{"formula": "ordered Na₀.₅Li₀.₅Ta₀.₅Nb₀.₅O₃", "sg": "No. 5", "xc": "GLLB-SC", "remark": "doubtful", "harmonic mean of the directional hole effective masses [m0]": 3.217}
{"formula": "NbVO4", "sg": "Cmmm", "xc": "PBE", "calculated density [g cm⁻³]": 5.159, "mean nearest-neighbour distance [Å]": 2.000, "length of lattice vector a [Å]": 6.624, "lattice parameter b [Å]": 6.731, "c-axis lattice parameter [Å]": 3.001, "average of the 6 shortest interatomic distances from the Nb site [Å]": 2.011}
{"formula": "La2MnSb4", "sg": "P-4m2", "case": "+5.4% shear strain between [100] and [001]", "xc": "PBEsol", "electronic DOS in a window of about ±0.4 eV centered on the Fermi energy [states/eV per atom]": 0.478, "largest atomic spin magnetic moment [μB]": 3.178, "strain energy Es [meV atom⁻¹]": 7.638, "shear component of the stress tensor [GPa]": 1.717}
{"formula": "ordered Mg₀.₅Cd₀.₅S", "sg": "No. 156", "xc": "LDA", "length of lattice vector a [Å]": 4.029, "c-axis lattice parameter [Å]": 6.506, "calculated density [g cm⁻³]": 3.646, "mean nearest-neighbour distance [Å]": 2.443, "shortest Cd nearest-neighbour distance [Å]": 2.483, "longest Cd–X distance (X = first-shell neighbor) [Å]": 2.494}
{"formula": "InGaAlSb₃", "sg": "No. 8", "xc": "MACE-MPA-0 (machine-learned potential)", "V/N [Å3/atom]": 32}
{"formula": "CrZrCN", "sg": "P4/mmm", "xc": "LDA", "remark": "not the ground state", "electronic DOS in a window of about ±0.2 eV centered on the Fermi energy [states/eV per atom]": 0.658, "average electron speed at the Fermi level [10⁵ m/s]": 3.347, "electron spin polarization in an energy window around EF [%]": 55.07, "largest atomic spin magnetic moment [μB]": 2.158}
{"formula": "ScIn₃O₆", "sg": "No. 146", "xc": "WC", "calculated band gap [eV]": 1.9}
{"formula": "PbTiS₃", "sg": "No. 160", "case": "under uniaxial strain of +2% in the [11-20] direction", "xc": "LDA", "strain energy Es [meV atom⁻¹]": 2.407, "uniaxial stress (+ tensile, − compressive) [GPa]": 1.775}
{"formula": "Ta2Nb2WP5", "sg": "R-3m", "xc": "PET-OMat-S (machine-learned potential)", "lowest zone-centre optic mode frequency (negative when imaginary) [cm-1]": -35.88}
{"formula": "PbSe", "sg": "I4/mmm", "xc": "rVV10", "V/N [Å3/atom]": 30, "experimental value": "PbSe (Fm-3m): volume = 28.67 Å³/atom (298 K, diffraction)"}
{"formula": "MnMo3P4", "sg": "P-6m2", "case": "at 5 GPa", "xc": "PBEsol", "change in cell volume [%]": -2.154}
{"formula": "LaYAl₂O₆", "sg": "No. 123", "xc": "PBEsol", "ΔEf [eV per atom]": -3.3}
{"formula": "ordered CdS₀.₂₅Se₀.₂₅Te₀.₅", "sg": "No. 111", "xc": "LDA", "CBM effective mass [m0]": 0.04}
{"formula": "Cu2Co3Ni3", "sg": "P4mm", "xc": "PBEsol", "electronic DOS in a window of about ±0.2 eV centered on the Fermi energy [states/eV per atom]": 1.202, "electron spin polarization in an energy window around EF [%]": -70.31, "largest atomic spin magnetic moment [μB]": 1.672}
{"formula": "AuTeI", "sg": "P21/c", "case": "-1.5% biaxial strain in the (010) plane", "xc": "PBE+D3(BJ)", "strain energy Es [meV atom⁻¹]": 1.324, "mean biaxial stress (tension positive) [GPa]": -0.440}
{"formula": "trisodium antimonate", "sg": "No. 218", "case": "(111)-plane biaxial strain: +1%", "xc": "PBEsol", "CBM effective mass [m0]": 0.40}